| Crystal | Symmetry | System | Functional | Computed band gap [eV] | lab value |
|---|---|---|---|---|---|
| TiRhSi | Pnma | - | TM | 0.00 | - |
| Na2ZnSiSe4 | I-4 | (100) surface, 13.3 Å film | HISS | 3.66 | - |
| RuNi2Al3 | P4/mmm | (101) surface, 5.6 Å film | hybrid DFT (HSE06) | 0.00 | - |
| TaNbP₂(0 1 0) surface | Pc | 9.4-Å-thick slab | DFT (LDA) | 0.00 | - |
| Cd₂ZnS₂Te(0 1 0) surface | Cm | 8.3-Å-thick slab | r2SCAN+SOC | 2.10 | - |
| CsRbOsO4 | I-4 | - | MS2 | 1.39 | - |
| Ir₂Co₂NiAl₅ | - | (110)-oriented film, t_film ≈ 8 Å, surface ∥ parent {101}_tet, Si replacing the outermost Al | hybrid DFT (HSE06) | 0.00 | - |
| Ba₃LaO₄(1 0 0) surface | I4/mmm | 13.4-Å-thick slab | hybrid DFT (HSE06) | 0.00 | - |
| Sc₂BiSbTe₆ | Pm | ultrathin sheet, 2-layer-thick film | hybrid DFT (HSE06) | 0.35 | - |
| Ca₃CoMnO₆ | R-3c | - | r2SCAN0 | 3.94 | Ca3CoMnO6 (R-3c): band gap 1.73 eV (film, UV-visible absorption) |
| CsHSe | P2₁/m | - | hybrid DFT (HSE06) | 3.67 | - |
| PdAgSn2 | - | (11-20) film, about 10 Å thick | BEEF-vdW | 0.00 | - |
| HgZn3Te4 | Cm | (010) surface, 10.9 Å film | DFT (PBEsol) | 1.25 | - |
| KCaBrI₂(0 1 0) surface | P2₁/m | 4.6-Å-thick slab | DFT (LDA) | 4.09 | - |
| AsSBr | P21/m | - | BEEF-vdW | 1.46 | AsSBr (phase not stated): optical gap 2.67 eV (absorption edge) |
| MgRuGa | - | (100)-oriented film, about 10 Å thick, orientation given in the ordered crystal's axes, with aluminum in place of the outermost gallium | HISS | 0.00 | - |
| LaY3LuP5 | Cm | - | hybrid DFT (HSE06) | 0.00 | - |
| WPd₄ | - | (001)-oriented film, approx. thickness 8 Å, Pt instead of the outermost Pd | hybrid DFT (HSE06) | 0.00 | - |
| Ca₆O₅F | C2/m | - | r2SCAN+D3(BJ) | 0.00 | - |
| SrMgGe3 | Cmcm | (001) surface, 6.1 Å film | DFT (LDA) | 0.00 | - |
| TiAgZnIn(1 1 0) surface | P4mm | 4.2-Å-thick slab | HSEsol | 0.00 | - |
| In₄Ga₃BSb₈ | P3m1 | - | MS-B86bl | 0.00 | - |
| CaCuP₂(0 0 1) surface | Cmcm | 12.8-Å-thick slab | hybrid DFT (HSE06) | 0.00 | - |
| BaRh₂B₂(1 0 1) surface | I4/mmm | 3.7-Å-thick slab | hybrid DFT (HSE06) | 0.00 | - |